Task: estimate the rev-vdW-DF2 result for tetragonal SnCdS₂ in P4mm (remark: without LO-TO splitting).
Answer: highest phonon wavenumber at q = 0 (without LO–TO splitting) 284 cm^-1

Q: What does r²SCAN give for LaCeCu2Sn2 in P-6m2 (remark: doubtful: it includes the strain energy of another functional's geometry)?
A: The ΔHf is -0.59 eV atom⁻¹.

Task: estimate the r²SCAN result for orthorhombic ordered Si₁.₅Ge₀.₅Ta in F222.
Answer: volume per atom 16.3 Å³/atom

Task: estimate the SevenNet-0 (machine-learned potential) result for SnO2 in P42/mnm (on the lattice of RuO2) (remark: without LO-TO splitting).
Answer: highest phonon wavenumber at q = 0 (without LO–TO splitting) 896 cm^-1
When unstrained SnO2 (rutile (cassiterite), P42/mnm) is measured, the highest zone-centre phonon is 773 cm⁻¹ (Raman).

Q: What does PET-OMat-S (machine-learned potential) give for cubic AlCu in Pm3̄m (remark: without LO-TO splitting)?
A: The highest phonon wavenumber at q = 0 (without LO–TO splitting) is 246 cm^-1.

Q: What does r²SCAN give for rock-salt LiCl in Fm-3m (+2% biaxial strain in the (001) plane) (remark: doubtful; without LO-TO splitting)?
A: The highest phonon wavenumber at q = 0 (without LO–TO splitting) is 223 cm^-1.
In the lab, LiCl (Fm-3m) shows a highest zone-centre phonon of 201 cm⁻¹ (film, far-infrared transmission).

Q: What does PBEsol give for tetragonal HfGeSi₄N₈ in I4̄ (uniaxial strain ε = +1.5% along [001])?
A: The volume per atom is 10.8 Å³/atom.

Task: estimate the SevenNet-0 (machine-learned potential) result for chalcopyrite MgSiN₂.
Answer: modulus of rigidity (Hill average) 87.01 GPa, E_VRH 223.6 GPa, elastic modulus C11 280.4 GPa, elastic modulus C12 115.8 GPa, elastic modulus C13 148.8 GPa and elastic modulus C33 188.9 GPa
In the lab, MgSiN2 (Pna21) shows a shear modulus of 113 GPa (powder) and a Young's modulus of 281 GPa (powder).